Simulation summary

Formula  Symmetry  System  Theory  Remark  Result  measured
orthorhombic Pd6Al5  Immm, #71  -  DFT (PBEsol)  -  bulk modulus B 152 GPa  -
SrAg2Te2  I4/mmm  -  HSE06 hybrid DFT  -  calculated Eg 1.3 eV  -
BeCu2I4  I-42m  neutral I interstitial, 35-atom cell, from the pure elements  r2SCAN+D3(BJ)  doubtful: it includes the strain energy of another functional's geometry  formation energy E_f 1.8 eV  -
tetragonal Ti6Ni3AgAl2  I4mm, #107  -  GAM  -  calculated Eg 0.0 eV  -
orthorhombic MnFe3Ni8  F222, #22  neutral V_Fe (next to 2 Mn and 10 Ni), calculated in a cell of 36 atoms  DFT (PBEsol)  -  average DOS within approximately ±0.4 eV of the Fermi level 1.079 states/eV per atom; spin polarization around the Fermi energy -33.08 %; net spin magnetisation per cell 45.48 μB; largest local magnetic moment (spin contribution) 3.098 μB  -
orthorhombic Ti3FeN(110) surface  Cmcm, #63  8.6 Å thin film  r2SCAN+rVV10  -  work function 3.2 eV  -
orthorhombic Rb2CuVS4(010) surface  Fddd, #70  9.9 Å thin film  HSE12s  -  ionization potential 5.0 eV  -
tetragonal YCo2Si2  I4/mmm, #139  neutral V_Co, 25-atom supercell, elemental reference states  PET-OMat-S (machine-learned potential)  -  formation energy E_f 1.8 eV  -
Ca3Bi2Sb  P63/mcm  Ti substituting for Ca, 16.7% Ti  r2SCAN+D3(BJ)-ATM  doubtful  net spin magnetisation per cell 0.500 μB; largest local magnetic moment (spin contribution) 0.565 μB  -
trigonal HfSnPtS6  P312, #149  2D form, 1-layer  r2SCAN+rVV10  -  cleaving energy 0.3 J m-2  -
tetragonal Pb2SSe(110) surface  I4_1/amd, #141  8.5 Å thin film  HSE06 hybrid DFT  -  calculated Eg 1.8 eV  bulk PbS0.5Se0.5 (alloy, Fm-3m): band gap = 0.33 eV (300 K)
monoclinic Co2NiPtB4  Cm, #8  -  DFT (PBEsol)  -  average DOS within approximately ±0.4 eV of the Fermi level 0.436 states/eV per atom; G_VRH 109.0 GPa; Young's modulus (Voigt–Reuss–Hill average) 292.1 GPa; maximum zone-centre vibrational frequency of the computational cell 790.1 cm⁻¹; VRH Poisson's ratio 0.339; vL (polycrystal) 6.629 km/s  -